Simulation summary

1. orthorhombic Ti2VAu [Ama2, orthorhombic]: vdW-DF3-opt1 volume 15 Å³ per atom
2. hexagonal InTe2 [P63/mmc, hexagonal]: HSE06+D3(BJ) energy of formation -0.1 eV per atom
3. triclinic C4H12Br6O4Ta2 [P-1, triclinic], biaxial ε_∥ = -1.5%, (001) plane: HSE06+D3 longest distance from Ta to its first shell of neighbours 1.812 Å, strain normal to the (001) plane 0.546 %
4. monoclinic Hf2TiVO8 [C2/m, monoclinic]: r2SCAN meta-GGA volume 11 Å³ per atom
5. monoclinic CoNi2Cu3Al6 [Pm, monoclinic]: PET-OMat-S (machine-learned potential) bulk modulus 139 GPa
6. tetragonal BeCu2GeS4 [I-4, tetragonal], biaxial ε_∥ = -0.5%, (001) plane: HSE06 hybrid DFT strain normal to the (001) plane 0.536 %
7. zircon-type ScVO4 [I41/amd], -3.6% uniaxial strain along [001], other dimensions held: r2SCAN meta-GGA calculated smallest direct gap 3.129 eV [lab value: unstrained ScVO4 (I41/amd): optical gap = 3.49 eV (77 K, lowest band of the luminescence excitation spectrum)]
8. hexagonal K6AsBi [P-6m2, hexagonal], +1% biaxial (10-10) strain at constant perpendicular cell length: HSE06 hybrid DFT calculated smallest direct gap 0.489 eV, energy relative to the unstrained cell 0.636 meV/atom, mean in-plane stress, positive in tension 0.283 GPa
9. orthorhombic MgCoSn2 [Cmcm, orthorhombic]: vdW-DF2 density of states within about 0.2 eV of the Fermi level 0.566 states/eV per atom
10. hexagonal ordered Li3As0.5Sb0.5 [P-6m2, hexagonal]: HSE06 hybrid DFT calculated smallest direct gap 2.224 eV, hole mass (harmonic mean over directions) 0.407 m_e
11. tetragonal ScTiPd6 [P4/mmm, tetragonal], biaxial ε_∥ = -2%, (001) plane: OFR2 (remark: doubtful) density of states within about 0.2 eV of the Fermi level 0.428 states/eV per atom
12. tetragonal Ag2NiGeSe4 [I-4, tetragonal], spin-polarized, FM: DFT-LDA density of states within about 0.4 eV of the Fermi level 0.623 states/eV per atom, largest spin moment on one atom 0.000 μB
13. orthorhombic Zr2ZnN [Cmcm, orthorhombic]: HSE06 hybrid DFT calculated band gap 0.0 eV
14. monoclinic GeCu3O4 [Pc, monoclinic]: r2SCAN meta-GGA density of states within about 0.4 eV of the Fermi level 0.333 states/eV per atom, spin polarisation near the Fermi level -66.97 %, largest spin moment on one atom 0.347 μB
15. tetragonal MoCo3Si2 [P4/mmm, tetragonal], constrained to the MoRu3Si2 lattice: PBEsol+SOC calculated band gap 0.0 eV
16. orthorhombic Sr2HgAsSb [Cmc21, orthorhombic]: HSE06 hybrid DFT volume 31 Å³ per atom
17. tetragonal BaMg2Ag4 [I4/mmm, tetragonal]: GGA-PBEsol (remark: doubtful) refractive index at 193 nm 0.859
18. cubic LaMn7O12: r2SCAN meta-GGA density of states within about 0.4 eV of the Fermi level 0.157 states/eV per atom, spin polarisation near the Fermi level 99.91 %, largest spin moment on one atom 3.901 μB [lab value: LaMn7O12 (monoclinic quadruple perovskite I2/m, C2/m): ordered moment = 3.86 μB (for Mn, 1.5 K, neutron powder diffraction)]
19. tetragonal ordered In2.5Ga0.5Se4 [I-4, tetragonal], constrained to the In5GaS8 lattice: r2SCAN meta-GGA density of states within about 0.4 eV of the Fermi level 0.195 states/eV per atom
20. monoclinic Si2Te5 [C2/m, monoclinic]: PET-MAD-S 1.6 (machine-learned potential) shear modulus (Hill average) 12.06 GPa, Young's modulus (Hill average) 29.48 GPa, Poisson's ratio (Hill average) 0.222, longitudinal speed of sound in a polycrystal 2.572 km/s, transverse speed of sound in a polycrystal 1.537 km/s, elastic Debye temperature 159.1 K
21. hexagonal Mn4GeC2As [P-6m2, hexagonal]: GGA-PBEsol energy of formation -0.1 eV per atom
22. rhombohedral RuCoNi2Si8 [R-3m, rhombohedral], under uniaxial strain of -2% in the [1-100] direction: GGA-PBEsol volume 13 Å³ per atom
23. orthorhombic PtAgCuAl [Pmmm, orthorhombic]: PET-MAD-S 1.6 (machine-learned potential) energy of formation -0.4 eV per atom
24. trigonal In2Pb7 [P-31m, trigonal], constrained to the In2Sn7 lattice: GGA-PBEsol density of states within about 0.2 eV of the Fermi level 0.393 states/eV per atom